MACE-MPA-0 (machine-learned potential) gives MgZnSe2 in P3m1 (+1% uniaxial strain along [1-100]) (remark: without LO-TO splitting) a highest optical phonon frequency at Γ of 271 1/cm.
PW91 predicts that LaPd2As2 in No. 123 (remark: without LO-TO splitting) has a highest optical phonon frequency at Γ of 193 1/cm.
PET-OMat-S+D3(BJ) (machine-learned potential) gives Ag2BiAsS4 in No. 12 (remark: without LO-TO splitting) a highest optical phonon frequency at Γ of 273 1/cm.
Stillinger-Weber (force field) predicts that CdHgZnTe3 in No. 156 (remark: without LO-TO splitting) has a highest optical phonon frequency at Γ of 263 1/cm.
MACE-MPA-0 (machine-learned potential) gives NbMoIr3Co3 in No. 6 (remark: without LO-TO splitting) a highest optical phonon frequency at Γ of 218 1/cm.
In the lab, Si0.5Ge0.5 (diamond-type random alloy, Fd-3m) shows a highest zone-centre phonon of 490 cm⁻¹ (film, 300 K, Raman scattering). GGA-PBE gives zinc-blende SiGe in F-43m (+3.6% shear strain between [110] and [001]) (remark: without LO-TO splitting) a highest optical phonon frequency at Γ of 406 1/cm.
PET-OMAD-S (machine-learned potential) gives HfW2Si6 in C222 (remark: without LO-TO splitting) a highest optical phonon frequency at Γ of 412 1/cm.
MACE-MPA-0 (machine-learned potential) gives Mg6SeTe5 in Cmmm (+1.6% biaxial strain in the (001) plane) (remark: without LO-TO splitting) a highest optical phonon frequency at Γ of 180 1/cm.
GGA-PBEsol gives Sn3SSeTe in No. 156 (remark: without LO-TO splitting) a highest optical phonon frequency at Γ of 191 1/cm.
MACE-MPA-0 (machine-learned potential) gives YLuH6O6 in No. 174 (remark: without LO-TO splitting) a highest optical phonon frequency at Γ of 3684 1/cm.
rev-vdW-DF2 predicts that K3BaSe2Cl in No. 123 (remark: without LO-TO splitting) has a highest optical phonon frequency at Γ of 161 1/cm.
PET-OMat-S (machine-learned potential) gives SrYMg4 in No. 186 (remark: without LO-TO splitting) a highest optical phonon frequency at Γ of 279 1/cm.
PET-MAD-S 1.6 (machine-learned potential) predicts that PbSn2Se3 in No. 164 (remark: without LO-TO splitting) has a highest optical phonon frequency at Γ of 150 1/cm.
RPBE gives Cd3GaN in No. 221 (remark: without LO-TO splitting) a highest optical phonon frequency at Γ of 319 1/cm.
PBE+D3(BJ) predicts that In4TeSe2S in No. 156 (remark: without LO-TO splitting) has a highest optical phonon frequency at Γ of 245 1/cm.
LDA predicts that theta-CuGa2 in No. 123 ((001)-plane biaxial strain: +4.5%, cell clamped out of plane) (remark: without LO-TO splitting) has a highest optical phonon frequency at Γ of 221 1/cm.
PET-OMAD-S (machine-learned potential) predicts that CaLa2Sc in No. 164 (remark: without LO-TO splitting) has a highest optical phonon frequency at Γ of 150 1/cm.
r²SCAN predicts that RbKCl2 in P4/mmm (remark: without LO-TO splitting) has a highest optical phonon frequency at Γ of 148 1/cm.
SevenNet-0 (machine-learned potential) gives WMoO6 in P4mm (at 4.5 GPa) (remark: without LO-TO splitting) a highest optical phonon frequency at Γ of 952 1/cm.
PET-OMat-S (machine-learned potential) predicts that Mg3NCl3 in No. 221 (remark: without LO-TO splitting) has a highest optical phonon frequency at Γ of 337 1/cm.
MACE-MPA-0 (machine-learned potential) gives NaSb in P4/mmm (remark: without LO-TO splitting) a highest optical phonon frequency at Γ of 163 1/cm.
rev-vdW-DF2 gives WSeTe in No. 187 (remark: without LO-TO splitting) a highest optical phonon frequency at Γ of 287 1/cm.
PET-OMAD-S (machine-learned potential) gives a sheet of MoSSe (+2.4% biaxial strain in its plane) (remark: without LO-TO splitting) a highest optical phonon frequency at Γ of 418 1/cm.
GGA-PBEsol predicts that HgZnSSe in No. 156 ((0001)-plane biaxial strain: +0.8%) (remark: without LO-TO splitting) has a highest optical phonon frequency at Γ of 307 1/cm.